Simulation summary

Crystal & Symmetry & Case & Theory & Remark & Result & measured \\
\hline
trigonal Bi2S2ICl & #156 & - & r²SCAN+D3(BJ) & - & volume 30.4 Å^3/atom & - \\
Ba2HfO4 & I4/mmm & - & SevenNet-0 (machine-learned potential) & - & volume 17.1 Å^3/atom & - \\
Pt2ZnSi2 & C2/m & - & DFT-PBEsol & without LO-TO splitting & highest-frequency Γ mode without LO–TO splitting 447 cm-1 & - \\
monoclinic Li2Al2SiS6 & #9 & - & SevenNet-0 (machine-learned potential) & - & volume 21.4 Å^3/atom & - \\
monoclinic intermetallic CoCu6Al7 & #10 & biaxially strained by -1.5% in the (001) plane & DFT (r2SCAN) & doubtful: the k-mesh, or the interpolation on it, may be too coarse & DOS near EF (about ±0.4 eV) 0.230 states/eV per atom & - \\
tetragonal intermetallic CrNi6Sn & #123 & uniaxially strained by +2% along [001], zero transverse strain & DFT (r2SCAN) & - & magnetization M 0.26 μ_B/atom & - \\
hexagonal RbKSc2S4 (rubidium potassium scandium sulfide) & #187 & - & DFT-PBEsol & - & mh* (harmonic average over directions) 0.556 m_e & - \\
tetragonal AgGaS2 & - & biaxially strained by +1.6% in the (100) plane & GLLB-SC & - & mh* (harmonic average over directions) 0.555 m_e & - \\
monoclinic CdBr3 (cadmium bromide) & #5 & - & hybrid DFT (HSE06) & doubtful: it includes the strain energy of another functional's geometry & ΔEf -0.77 eV/atom & - \\
hexagonal Li2PbSnO4 (lithium lead tin oxide) & #187 & - & DFT (LDA) & - & DOS near EF (about ±0.2 eV) 0.145 states/eV per atom & - \\
monoclinic Zr2Sn3Se10 (zirconium tin selenide) & #12 & +0.8% uniaxial strain parallel to [010] & r²SCAN+D3(BJ) & - & ΔE vs. the undeformed cell 0.524 meV per atom; longitudinal stress in uniaxial tension (+) or compression (−) 0.827 GPa & - \\
orthorhombic intermetallic Y2Al3 & #63 & - & DFT (r2SCAN) & - & DOS near EF (about ±0.2 eV) 0.724 states/eV per atom; polycrystalline shear modulus in the Voigt-Reuss-Hill approximation 53.32 GPa; E_Hill 127.9 GPa; VRH Poisson's ratio 0.199; aggregate compressional wave velocity VP 6.072 km s⁻¹; vt (polycrystal) 3.722 km s⁻¹ & - \\
tetragonal intermetallic Mn5Fe2Ni7 & #123 & biaxially strained by +3.6% in the (001) plane & hybrid DFT (HSE06) & - & magnetization M 2.39 μ_B/atom & - \\
trigonal CrRhF6 (chromium rhodium fluoride) & #163 & at the lattice parameters of CuRhF6 & PBEsol+DMFT & - & calculated VBM–CBM gap 2.80 eV & - \\
trigonal Ba3SrTaNbO9 & #156 & biaxially strained by +3% in the (0001) plane & DFT-PBEsol & - & ⟨σ∥⟩ (tension positive) 4.905 GPa & - \\
Sc6CuTeSe & P-62m & - & DFT-PBEsol & - & DOS near EF (about ±0.4 eV) 1.122 states/eV per atom; highest Gamma-point phonon wavenumber of the calculated cell 271.6 cm-1; configurational energy (P-6 ordering taken as zero) 2.042 meV per atom & - \\
monoclinic Sc3S4 (scandium sulfide) & #12 & - & PET-OMat-S (machine-learned potential) & - & lowest Γ-point phonon frequency excluding acoustic modes (imaginary reported as negative) 137.4 cm-1 & - \\
rhombohedral intermetallic NiAgSn6 & #148 & - & MS-B86bl & - & DOS near EF (about ±0.2 eV) 0.447 states/eV per atom & - \\
monoclinic Cu2GaAlS2Se2 & #5 & - & DFT (r2SCAN) & - & calculated minimum vertical band gap 1.346 eV & - \\
Ti2BAs & Cmcm & on the lattice of Zr2BAs & hybrid DFT (HSE06) & - & calculated VBM–CBM gap 0.00 eV & - \\
cubic intermetallic ThPb & #221 & - & PET-OMat-S (machine-learned potential) & - & volume 30.7 Å^3/atom & ThPb (I41/amd): volume = 29.15 Å³/atom (diffraction) \\
tetragonal SiGe4C3 & #121 & biaxially strained by +3% in the (100) plane & hybrid DFT (HSE06) & - & calculated VBM–CBM gap 0.92 eV & - \\
tetragonal Ir8Si (iridium silicide) & #139 & at the lattice parameters of Ni8Si & DFT-PBEsol & - & B0 1238 GPa & - \\
rhombohedral SiNH6F & #160 & - & r²SCAN-L & - & calculated VBM–CBM gap 5.06 eV & - \\
Hg4ZnSe4Te & Imm2 & -2% biaxial strain in the (001) plane & DFT (r2SCAN) & - & length of lattice vector a 4.258 angstrom; lattice parameter b 4.284 angstrom; lattice parameter c 31.80 angstrom; calculated density 7.507 g/cm³; mean NN distance 2.632 angstrom; shortest Hg–neighbor distance in the first coordination shell 2.669 angstrom & - \\
MgAg2SiTe3S & P1 & - & DFT-PBEsol & - & B0 46 GPa & - \\
orthorhombic TaS2 (tantalum sulfide) & #42 & - & r²SCAN+D3(BJ)-ATM & - & volume 19.9 Å^3/atom & TaS2 (P63/mmc): volume = 19.18 Å³/atom (diffraction) \\
monoclinic InGaAl4As4P2 & #8 & - & DFT-PBEsol & - & B0 73 GPa & - \\
orthorhombic intermetallic WIr & #65 & - & hybrid DFT (HSE06) & - & calculated VBM–CBM gap 0.00 eV & - \\
triclinic intermetallic Pt3Ni2 & #2 & ↑↓↑↓ spin stacking of (100) planes & DFT-PBEsol & - & DOS near EF (about ±0.2 eV) 2.132 states/eV per atom; largest single-site spin moment (m_max) 0.000 μB; total energy relative to the FM-initialised calculation 31.12 meV per Ni atom & - \\
Zn2PtO4 & Imma & Imma order with 62% unlike pairs & DFT (r2SCAN) & - & DOS near EF (about ±0.4 eV) 0.488 states/eV per atom; configurational energy (Cmmm ordering taken as zero) 350.6 meV per atom & - \\
orthorhombic In2O3 (indium oxide) & #36 & biaxially strained by +1.5% in the (001) plane & HSEsol & - & calculated VBM–CBM gap 2.55 eV & unstrained In2O3 (Ia-3): band gap = 2.7 eV (300 K, indirect) \\